Calculated properties

Q: What does r²SCAN give for CuAu-ordered Ga₂PAs (remark: without LO-TO splitting)?
A: The top optical phonon is 350 cm⁻¹.

Q: What does r²SCAN give for ZrSnGe₄Si₂O₁₆ in Cm (-2.4% uniaxial strain along [001])?
A: The mean electron mass is 0.35 electron masses.

Task: estimate the PET-MAD-S 1.6 (machine-learned potential) result for Ga₂AlN₃ in P3m1 (P3m1 order with 33% unlike pairs).
Answer: volume 11 Å³ per atom

Task: estimate the GGA-PBEsol result for SnSiC2 in P3m1.
Answer: mean electron mass 0.40 electron masses

Q: What does GGA-PBEsol give for silica in C222₁ (-4.5% biaxial strain in the (100) plane, other dimensions held)?
A: The mean electron mass is 0.53 electron masses.
In the lab, SiO2 (amorphous) shows an electron mass of 0.5 m_e (film, tunnelling effective mass, thermally grown thin oxide, Fowler-Nordheim tunnelling).

Task: estimate the PET-OMat-S (machine-learned potential) result for NaCl-type cadmium selenide.
Answer: bulk modulus 62 GPa
As measured, it has a bulk modulus of 74 GPa (6-coordinate, high-pressure phase).

Q: What does PBE+D3(BJ) give for BiSbSe₂ in P3m1?
A: The density is 7.130 g/cm³, the mean distance to the nearest neighbour is 2.886 Å, the lattice constant a is 4.097 Å, the lattice constant c is 23.48 Å and the mean distance from the Se site to its first shell of neighbours is 2.945 Å.

Task: estimate the r²SCAN result for Zr₂CN in Pmmn.
Answer: energy of formation -1.4 eV per atom

Task: estimate the GGA-PBEsol result for Cd2STe in P3m1 (+0.5% uniaxial strain along [11-20]).
Answer: energy relative to the unstrained cell 0.045 meV/atom and uniaxial stress, positive in tension 0.146 GPa

Task: estimate the r²SCAN result for Sr₂HfSnO₆ in P4/mmm (at 5 GPa).
Answer: volume 13 Å³ per atom

Q: What does GGA-PBEsol give for ZrWMo in Imma (+1% biaxial strain in the (001) plane)?
A: The volume is 18 Å³ per atom.

Q: What does PET-OMat-S (machine-learned potential) give for GeBi₃SbS₇ in P3m1 (remark: doubtful: it includes the strain energy of another functional's geometry)?
A: The energy of formation is -0.3 eV per atom.

Q: What does GGA-PBEsol give for a two-dimensional structure of germanium dibromide (remark: without LO-TO splitting)?
A: The top optical phonon is 208 cm⁻¹.

Q: What does PET-OMAD-S (machine-learned potential) give for PbGe₂C in P6̄m2?
A: The shear modulus (Hill average) is 37.56 GPa, the Young's modulus (Hill average) is 95.11 GPa, the elastic constant C11 is 124.2 GPa, the elastic constant C12 is 44.33 GPa, the elastic constant C13 is 30.89 GPa and the elastic constant C33 is 149.7 GPa.

Task: estimate the r²SCAN result for rock-salt PbTe in Fm-3m (+2.4% uniaxial strain along [001]).
Answer: lowest optical phonon at the zone centre (negative if imaginary) -37.39 cm⁻¹

Task: estimate the HSE result for ScCu₂InO₄ in P3̄m1 (-1% biaxial strain in the (0001) plane).
Answer: computed smallest direct gap 3.155 eV

Q: What does GGA-PBE give for Hf₃ZrC₂N₂ in C2/m (+2.4% biaxial strain in the (001) plane)?
A: The volume is 13 Å³ per atom.

Q: What does GGA-PBEsol give for a two-dimensional structure of germanium selenide (+3% biaxial strain in its plane)?
A: The energy relative to the unstrained cell is 12.98 meV/atom and the mean in-plane stress, positive in tension is 1.714 N/m.

Task: estimate the MACE-MPA-0 (machine-learned potential) result for MgZn₄O₅ in P6₃mc.
Answer: energy of formation -1.8 eV per atom

Task: estimate the GGA-PBEsol result for MgMnSeTe in Pmm2 (remark: not the ground state).
Answer: volume 28 Å³ per atom

Task: estimate the GGA-PBEsol result for NbTiO4 in Pc.
Answer: mean distance from the Ti site to its 7 nearest neighbours 2.060 Å

Q: What does GGA-PBEsol give for SnSi₄C₅ in Cm (-0.5% uniaxial strain along [010])?
A: The hole mass (harmonic mean over directions) is 0.624 m_e, the energy relative to the unstrained cell is 0.380 meV/atom and the uniaxial stress, positive in tension is -2.075 GPa.

Task: estimate the RPBE result for β-silicon nitride (remark: doubtful: it includes the strain energy of another functional's geometry).
Answer: energy of formation -1.0 eV per atom
In experiments on Si3N4 (P63/m), the formation enthalpy is -828 kJ/mol, or -1.226 eV/atom (powder, 298.15 K, fluorine combustion calorimetry).

Q: What does GGA-PBEsol give for Sn₅Ge₇Si₄ in P3m1?
A: The lattice constant a is 4.143 Å, the lattice constant c is 27.43 Å, the density is 4.947 g/cm³ and the mean distance to the nearest neighbour is 2.496 Å.